DFT results

At the GGA-PBE level, GeSc2Se2Te2 [#44] shows a volume per atom of 26.7 A^3/atom.
According to GGA-PBEsol, LiCr3O8 [Pnnm] (spins ferromagnetic) has a volume per atom of 11.5 A^3/atom.
At the PET-OMAD-S+D3(BJ) (machine-learned potential) level, ordered In0.5Ga0.5Sb [#46] shows a volume per atom of 30.4 A^3/atom.
At the GGA-PBE level, Sr2NiIn4Ga6 [#139] shows a volume per atom of 22.7 A^3/atom.
At the GGA-PBE level, ordered Sn0.25Ge0.25Si0.5O2 [#5] (-1% equibiaxial strain in (010)) shows a volume per atom of 16.0 A^3/atom.
At the r²SCAN level, Al2In2BiAs2Sb [Pmm2] (-2% uniaxial strain along [010]) shows a volume per atom of 29.2 A^3/atom.
At the r²SCAN level, MgGeNAs [P3m1] shows a volume per atom of 17.9 A^3/atom.
According to r²SCAN, Nb4AlN5 [#12] (-1% equibiaxial strain in (100)) has a volume per atom of 10.3 A^3/atom.
At the SevenNet-l3i5 (machine-learned potential) level, PbTiO2S [#99] shows a volume per atom of 17.2 A^3/atom.
At the EAM (force field) level, Ag2Cu3Al3 [#12] (under 4 GPa pressure) shows a volume per atom of 14.7 A^3/atom.
At the GGA-PBEsol level, In3GaN4 [Cm] shows a volume per atom of 14.4 A^3/atom.
According to MACE-MPA-0 (machine-learned potential), LuNi4Sn [F-43m] (-0.5% biaxial strain in the (001) plane) has a volume per atom of 14.2 A^3/atom. As measured, unstrained LuNi4Sn (F-43m) has a volume of 14.18 Å³/atom (diffraction).
According to GGA-PBE, Ni2GaAl2Pb5 [#44] has a volume per atom of 24.5 A^3/atom.
At the GGA-PBE level, NaLiMn2Te4 [Pm] shows a volume per atom of 30.0 A^3/atom.
According to rigid-ion Morse (force field), ordered Sn0.75Ge0.25O2 [#47] (-1% equibiaxial strain in (001)) has a volume per atom of 11.1 A^3/atom.
According to r²SCAN, ordered Sc0.75Ga0.25N [#47] has a volume per atom of 10.9 A^3/atom.
At the GGA-PBE level, TiCo [P-6m2] shows a volume per atom of 13.6 A^3/atom.
At the PET-OMAD-S (machine-learned potential) level, ordered BaHf0.5Ti0.5O3 [#225] (remark: doubtful: the cells may differ in a second way, such as a distortion that only some of them made, so their differences needn't come from the stated change) shows a volume per atom of 13.4 A^3/atom.
At the GGA-PBEsol level, NbMoCN [#156] shows a volume per atom of 10.5 A^3/atom.
According to SevenNet-0 (machine-learned potential), SnSi2O6 [C2/c] (+1% biaxial strain in the (100) plane) has a volume per atom of 12.8 A^3/atom.
At the DFT-LDA level, ordered Ge0.2Si0.8C [#160] (under 1 GPa pressure) shows a volume per atom of 11.1 A^3/atom.
At the DFT-LDA level, Si3C [#164] shows a volume per atom of 16.0 A^3/atom.
According to WC, Sr2SnPbO6 [I4/m] has a volume per atom of 14.0 A^3/atom.
At the CHGNet 0.3.0 (machine-learned potential) level, In3Al3Sb3PAs2 [#8] (under 1 GPa pressure) (remark: doubtful: it relaxed to a cell whose proportions differ from the given one's by over 8%) shows a volume per atom of 27.7 A^3/atom.